1. Ga₅In₃P₂As₆ [R3m, rhombohedral]: r2SCANh calculated VBM–CBM gap 0.81 eV
2. LuTaO4 [Cmc21], on the lattice of LaTaO4: RS-DDH calculated VBM–CBM gap 5.56 eV
3. PbHgSn₄S₂Te₄ [Cm, monoclinic]: N12 calculated VBM–CBM gap 0.70 eV
4. rubidium indium bismuth iodide (RbIn₂BiI₆) [R3, rhombohedral]: TPSS calculated VBM–CBM gap 2.02 eV
5. Zr-Au-Pb compound ZrAuPb [P6̄m2, hexagonal], using the ZrAuGa cell parameters: rev-vdW-DF2 calculated VBM–CBM gap 0.00 eV
6. dysprosium iridium silicide (DyIrSi₃) [I4mm, tetragonal], uniaxially strained by +1% along [100]: MVS calculated VBM–CBM gap 0.00 eV
7. Zr-Ag-In compound ZrAgIn [P6₃/mmc, hexagonal]: HSE12s calculated VBM–CBM gap 0.00 eV
8. ThSeF₂ [Pmmn, orthorhombic], using the ThSF₂ cell parameters: DFT-PBEsol calculated VBM–CBM gap 2.11 eV
9. AgAlSiS4 [I-4], +1% biaxial strain in the (001) plane, other dimensions held: M06-HF calculated VBM–CBM gap 9.06 eV
10. tungsten boride (W₂B₃) [Imm2, orthorhombic]: HSE12s calculated VBM–CBM gap 0.00 eV
11. lanthanum scandium platinum germanide (LaScPt₂Ge₂) [P3̄m1, trigonal]: DFT-HSE06 calculated VBM–CBM gap 0.00 eV
12. Ir-Ga compound IrGa₂ [Fm3̄m, cubic]: N12 calculated VBM–CBM gap 0.00 eV
13. lithium gallium disulfide [I4̄2d, tetragonal]: QSGW calculated VBM–CBM gap 5.37 eV; vs experiment: LiGaS2 (orthorhombic Pna21): band gap 4.15 eV (single crystal, optical absorption)
14. barium calcium zinc germanide (BaCaZn₂Ge₂) [P3̄m1, trigonal], using the BaCaZn₂Sn₂ cell parameters: DFT-HSE06 calculated VBM–CBM gap 0.00 eV
15. lanthanum nickel phosphide (LaNi₂P₂) [I4/mmm, tetragonal], 6 GPa: DFT-PBEsol calculated VBM–CBM gap 0.00 eV; vs experiment: LaNi2P2 (I4/mmm) at ambient pressure: band gap 0 eV (a metal, no gap)
16. Zr₃SSe₅ [P3m1, trigonal], -1% equibiaxial strain in (0001): GFN1-xTB (tight binding) (remark: doubtful: it relaxed to a cell whose proportions differ from the given one's by over 8%) calculated VBM–CBM gap 0.09 eV